Simulation summary

When a S_P center (site 2 of 3) in In4Al2P3As3 in Pmm2, No. 25 (1 in 6) is calculated with MACE-MPA-0+D3(BJ) (machine-learned potential), the substitution energy is -0.41 eV.

We ran r2SCAN on a (101) slab of intermetallic MnNi2Ga3 in P4/mmm, No. 123 (10.5 Å film) and found that its density of states within about 0.2 eV of the Fermi level is 0.491 states/eV per atom, its spin polarisation near the Fermi level is 10.77 % and its largest spin moment on one atom is 3.930 μB.

When Ti3Rh3Pt3CuPd2 in P-1, No. 2 is calculated with SCAN+rVV10, the calculated band gap is 0.00 eV.

When In5P3As2 in R-3m, No. 166 is calculated with r2SCAN, the calculated band gap is 0.00 eV. As measured, In5P3As2 (alloy, F-43m) has a band gap of 0.93 eV (film, 4 K, photoluminescence).

We ran r2SCAN on a (100) slab of palladium copper antimonide Pd5Cu2Sb in I4/mmm, No. 139 (8.1 Å film) and found that its density of states within about 0.2 eV of the Fermi level is 0.460 states/eV per atom.

When Ta2Sn4Pt2PSe15 in Pm, No. 6 (middle pair) is calculated with HSE06, the density of states within about 0.4 eV of the Fermi level is 0.203 states/eV per atom.

When a V_O (q = 0) center in potassium lanthanum ruthenium oxide K2LaRuO6 in Fm-3m, No. 225 (30-atom cell) is calculated with optB86b-vdW, the density of states within about 0.4 eV of the Fermi level is 0.566 states/eV per atom.

We ran sX-LDA on a (100) slab of Sr2HgAsSb in Cmc2_1, No. 36 (9.2 Å film) and found that its electron affinity is 3.31 eV.

We ran PBEsol on the (100) surface of CaTi2Ga4 in I4/mmm (6.8 Å film) and found that its work function is 4.47 eV.

We ran r2SCAN on Nb3W6Ta2Mo in Immm and found that its formation energy is -0.07 eV/atom.

We ran MGGAC on intermetallic TiCu7Al5 in C2, No. 5 and found that its density of states within about 0.4 eV of the Fermi level is 0.331 states/eV per atom.

We ran HSE06 on the lanthanum zirconium chromium nitride LaZr2CrN4 in P2_1/m, No. 11 and found that its density of states within about 0.4 eV of the Fermi level is 0.295 states/eV per atom.

We ran r2SCAN on a Sn_S center (site 8 of 8) in zinc sulfide ZnS in P3m1, No. 156 (12.5% Sn) and found that its lattice constant a is 3.789 Å, its lattice constant c is 26.19 Å, its mean distance from the doped site to its 4 nearest neighbours is 2.710 Å and its change in volume per atom is 3.988 %.

We ran r2SCAN on a V_Mg (q = 0) center (next to 2 Bi and 10 Mg) in intermetallic Mg8Bi in I4/mmm, No. 139 (72-atom cell, Mg-rich) and found that its formation energy is 0.55 eV.

When La2Y3SbO8I2 in I4mm, No. 107 is calculated with PBEsol, the volume is 18.3 Å³/atom.

We ran optB88-vdW on Zn substituting for S (site 2 of 3) in HfS3 in P21/m (1 in 24) (remark: doubtful: it includes the strain energy of another functional's geometry) and found that its substitution energy is 0.99 eV.